revPBE+D3 run on CsCl-type HfRh finished: volume per atom = 16.9 Å^3/atom [experimental value: volume 16.80 Å³/atom (diffraction)]
MS2 run on orthorhombic cesium lead bromide (#62) finished: volume per atom = 40.2 Å^3/atom [experimental value: volume 39.66 Å³/atom (293 K, diffraction)]
B3LYP run on half-Heusler LiCdP (#216) finished: volume per atom = 19.6 Å^3/atom
r²SCANh run on Rh (rhodium metal) (#225) finished: volume per atom = 13.6 Å^3/atom [experimental value: volume 13.75 Å³/atom (diffraction)]
rev-vdW-DF2 run on NiO (Fm-3m) finished: volume per atom = 9.0 Å^3/atom [experimental value: volume 9.12 Å³/atom (diffraction)]
vdW-DF3-opt2 run on CeB4 (cerium tetraboride) (#127) finished: volume per atom = 10.4 Å^3/atom [experimental value: volume 10.62 Å³/atom (diffraction)]
PBEsol run on CsB3O5 (P212121) finished: volume per atom = 13.6 Å^3/atom [experimental value: volume 13.49 Å³/atom (diffraction)]
r²SCAN-L run on Fe3C-type Pd3Si finished: volume per atom = 14.8 Å^3/atom